Simulation summary

r2SCAN run on MgLa3In12 (P4/mmm, no. 123), Ba_La defect (site 1 of 2), substituted fraction x = 1/6 finished: lattice constant a = 4.791 Å, lattice constant c = 18.66 Å, mean distance from the doped site to its 12 nearest neighbours = 3.445 Å, change in volume per atom = 1.577 %
r2SCAN run on Y2PtSi3 (P6/mmm, no. 191), Cu_Pt defect, substituted fraction x = 1/4 finished: lattice constant a = 8.070 Å, lattice constant c = 4.111 Å, mean distance from the doped site to its 3 nearest neighbours = 2.291 Å, change in volume per atom = -0.868 %
r2SCAN run on MgCd3Hg4Te8 (Pm), Pb substituting for Hg (site 1 of 4), 1 in 8 finished: lattice constant a = 8.037 Å, lattice constant b = 4.647 Å, lattice constant c = 15.36 Å, mean distance from the doped site to its 4 nearest neighbours = 3.093 Å, change in volume per atom = 1.802 %
r2SCAN run on BaScCuSe3 (Cmcm, no. 63), Pb_Cu defect, 25% Pb substitution finished: lattice constant a = 4.161 Å, lattice constant b = 14.22 Å, lattice constant c = 10.33 Å, mean distance from the doped site to its 4 nearest neighbours = 2.810 Å, change in volume per atom = 5.436 %
r2SCAN run on Al4As3Sb (I-42m, no. 121) finished: lattice constant a = 5.808 Å, lattice constant c = 11.58 Å
r2SCAN run on ZrNi4In (F-43m, no. 216), Sn_In defect, 25% Sn substitution finished: lattice constant a = 6.863 Å, mean distance from the doped site to its 16 nearest neighbours = 2.881 Å, change in volume per atom = 0.065 %
HSE06 run on Ca4BiTe2I (I4/mmm, no. 139) finished: lattice constant a = 6.417 Å, lattice constant c = 13.06 Å, density = 4.640 g/cm³, mean distance to the nearest neighbour = 3.160 Å, shortest distance between two atoms = 3.076 Å
r2SCAN run on Pt5Pd2Zn (Pbam) finished: lattice constant a = 5.502 Å, lattice constant b = 11.04 Å, lattice constant c = 3.936 Å
r2SCAN run on Ta2Co (I4/mcm, no. 140) finished: lattice constant a = 6.080 Å, lattice constant c = 4.966 Å; vs measured: a = 6.116, c = 4.969 Å (diffraction)
r2SCAN run on HfTi2C2N (I4mm, no. 107) finished: lattice constant a = 3.136 Å, lattice constant c = 13.15 Å, density = 8.018 g/cm³, mean distance to the nearest neighbour = 2.125 Å, shortest distance between two atoms = 2.077 Å
r2SCAN run on Y4AsP2 (P21/m, no. 11), Zr_Y defect (next to 4 P), substituted fraction x = 1/16 finished: lattice constant a = 3.964 Å, lattice constant b = 13.21 Å, lattice constant c = 6.792 Å, mean distance from the doped site to its 4 nearest neighbours = 2.695 Å, change in volume per atom = -1.406 %
r2SCAN run on SrHgAs2O7 (P-1, no. 2), Ag_Hg defect, substituted fraction x = 1/4 finished: lattice constant a = 5.767 Å, lattice constant b = 7.326 Å, lattice constant c = 7.539 Å, mean distance from the doped site to its 6 nearest neighbours = 2.338 Å, change in volume per atom = -0.713 %
r2SCAN run on In4P2AsSb (Cm, no. 8), S_As defect (site 2 of 2), substituted fraction x = 1/4 finished: lattice constant a = 28.26 Å, lattice constant b = 4.333 Å, lattice constant c = 7.536 Å, mean distance from the doped site to its 4 nearest neighbours = 2.694 Å, change in volume per atom = 0.498 %
r2SCAN run on TaTi2WMo2 (P4/mmm, no. 123) finished: lattice constant a = 3.190 Å, lattice constant c = 9.480 Å, density = 11.23 g/cm³, mean distance to the nearest neighbour = 2.749 Å, mean distance from W to its 8 nearest neighbours = 2.748 Å, mean distance from Ti to its 8 nearest neighbours = 2.747 Å
r2SCAN run on InGaZnO4 (R3m), Sc substituting for Ga, 1 in 7 finished: lattice constant a = 3.321 Å, lattice constant c = 25.88 Å, mean distance from the doped site to its 5 nearest neighbours = 2.033 Å, change in volume per atom = 1.071 %
r2SCAN run on tetragonal scheelite BVO, Zr_Bi defect, substituted fraction x = 1/4 finished: lattice constant a = 5.069 Å, lattice constant c = 11.34 Å, mean distance from the doped site to its 8 nearest neighbours = 2.251 Å, change in volume per atom = -4.426 %